Calculations on BaSrCaSeO6 in F-43m with LDA yield a calculated band gap of 2.74 eV.

With r2SCAN, we obtain for chalcopyrite zinc germanium diarsenide ((001)-plane biaxial strain: +1.2%) (remark: without LO-TO splitting) a highest Γ-point phonon frequency of 268 cm^-1. Experimentally, unstrained ZnGeAs2 (I-42d) has a highest zone-centre phonon of 276 cm⁻¹ (room-temperature micro-Raman).

Calculations on Ta2FeZn3 in R-3m with r2SCAN (remark: not the ground state) yield a magnetization M of 0.00 μ_B/atom.

Calculations on BeAg2SnTe4 in I-42m (applied [100]–[001] shear of +0.75%) with r2SCAN+D3(BJ)-ATM yield a DOS within ~0.2 eV of EF of 0.087 states/eV per atom, a strain energy Es of 0.114 meV per atom and a shearing stress of 0.165 GPa.

With PBEsol, we obtain for Co5Ni in P4/mmm (keeping the Rh5Ni lattice) (remark: without LO-TO splitting) a highest Γ-point phonon frequency of 155 cm^-1.

Calculations on CdI2-type silicon(IV) sulfide with r2SCAN+D3(BJ) yield a κl,avg (300 K) of 25.63 W/(m·K), a 300 K lattice thermal conductivity (LTC) transverse to the c axis of 37.09 W/(m·K) and an orientation-averaged phonon thermal conductivity at 300 K for isotopically pure material of 26.01 W/(m·K).

With MS-PBEl, we obtain for Ga3SbNAs3 in Pmm2 (remark: doubtful: it includes the strain energy of another functional's geometry) a ΔEf of 0.12 eV per atom.

Calculations on Sr2LaSi6 in P6/mmm with HSE06 yield a calculated band gap of 0.00 eV.

With evGW0@PBEsol, we obtain for HgGaBr4 in P-1 (1.5 GPa) a calculated direct gap Eg,dir of 4.272 eV.

With rigid-ion Morse (force field), we obtain for ordered Sn0.5Ge0.5O2 in I-4m2 a cell volume per atom of 11.7 Å3/atom.

Calculations on Fe3PdO in Pm-3m with r2SCAN yield a minimum optical phonon frequency ω_min at the Γ point (imaginary modes negative) of 97.14 cm^-1.

With TPSS, we obtain for TiPdGe in P-6m2 a DOS within ~0.2 eV of EF of 0.548 states/eV per atom and an average Fermi velocity of 3.461 10⁵ m/s.